First-principles data

With r2SCAN, we obtain for MnGa (P2_13) a volume of 14.5 Å³ per atom.
With rVV10, we obtain for TaVMoS6 (P3m1) a volume of 18.7 Å³ per atom.
Calculations on K2Ca2SbBi (P4mm) with SevenNet-0 (machine-learned potential) yield a volume of 40.8 Å³ per atom.
With vdW-DF2, we obtain for Be2Hg2STe3 (Pmm2) (ε_biax = -1% in the (001) plane) a volume of 28.7 Å³ per atom.
Calculations on Cs2AuBr (R3m) with SCAN+rVV10 yield a volume of 46.2 Å³ per atom.
With r2SCAN, we obtain for ScZnAlO4 (R3m) a volume of 10.8 Å³ per atom.
With PBEsol, we obtain for CaMgSn (F-43m) a volume of 29.4 Å³ per atom. In the lab, CaMgSn (Pnma) shows a volume of 26.68 Å³/atom (diffraction).
With PET-MAD-S 1.6+D3(BJ) (machine-learned potential), we obtain for In2PBi (I-42d) a volume of 30.8 Å³ per atom.
Calculations on Mg4ZnO5 (Immm) (at 4 GPa) with r2SCAN yield a volume of 9.1 Å³ per atom.
With PBEsol, we obtain for BeZnGe2As4 (I-42m) a volume of 20.9 Å³ per atom.
With HISS, we obtain for orthorhombic BeSiN2 (Pna2_1) a volume of 8.2 Å³ per atom. In the lab, it shows a volume of 8.36 Å³/atom (diffraction).
Calculations on Ag2HgSnS2TeSe (Cm) with HISS+SOC yield a volume of 27.4 Å³ per atom.
With SOGGA, we obtain for Sn5PbS2Se4 (C2/m) a volume of 25.3 Å³ per atom.
Calculations on Rb2AcYTeS3 (Pm) with PBEsol yield a volume of 31.6 Å³ per atom.
With WC, we obtain for LaTaSbO (P4/nmm) a volume of 20.9 Å³ per atom.
With r2SCAN, we obtain for Hf3N4 (R-3m) a volume of 12.0 Å³ per atom. Measurements on Hf3N4 (I-43d) find a volume of 10.75 Å³/atom (diffraction).
With HSE06, we obtain for Ta2AgAl5 (P4/mmm) a volume of 16.3 Å³ per atom.
Calculations on hexagonal ZnSe with rMS-RPBEl yield a volume of 23.5 Å³ per atom. In the lab, ZnSe (P63mc) shows a volume of 22.39 Å³/atom (diffraction).
With MACE-MPA-0 (machine-learned potential), we obtain for CdGaAlSe3Te (P1) a volume of 28.8 Å³ per atom.
Calculations on delafossite YCuO2 (R-3m) (-2% uniaxial strain along [11-20]) with LDA yield a volume of 14.5 Å³ per atom.
Calculations on ordered Zr0.25Ti0.75Te2 (R-3m) (ε_[1-100] = -0.5%, uniaxial) with rVV10 yield a volume of 29.6 Å³ per atom.
Calculations on wurtzite-kesterite Cu2ZnSiS4 (ε_biax = -1.5% in the (001) plane) with r2SCAN yield a volume of 17.6 Å³ per atom. Experimentally, unstrained Cu2ZnSiS4 (Pmn21) has a volume of 18.26 Å³/atom (296 K, diffraction).
With PBEsol, we obtain for FrCuO2 (Cmcm) a volume of 22.4 Å³ per atom.
Calculations on K2AlH5 (P4/mmm) with LDA yield a volume of 14.1 Å³ per atom.